Within DFT (r2SCAN), Sr2Cu4ZnSi3 (P-4m2, no. 115) is found to have an atomic volume of 17.5 Å³/atom.
Within r²SCAN+rVV10, KSr2SbCl8 (P2/m, no. 10) is found to have an atomic volume of 31.2 Å³/atom.
CaMg2Zn (Cmcm, no. 63) was studied in DFT (r2SCAN), where its atomic volume equals 24.4 Å³/atom.
C10H10O4 (P-1, no. 2) was studied in r²SCAN+rVV10, where its atomic volume equals 8.5 Å³/atom. When it is measured, the volume is 9.77 Å³/atom (296 K, diffraction).
Ca3MgBr6Cl2 (C2/m, no. 12) was studied in r²SCAN+rVV10, where its atomic volume equals 29.3 Å³/atom.
Zr8Cu3Zn (P4/mmm, no. 123) was studied in DFT (r2SCAN), where its atomic volume equals 19.6 Å³/atom.
KTeO2F (P2_1/c, no. 14) was studied in DFT (r2SCAN), where its atomic volume equals 18.3 Å³/atom.
Within DFT (r2SCAN), Ti6Sn2Si (P-62m) is found to have an atomic volume of 17.9 Å³/atom.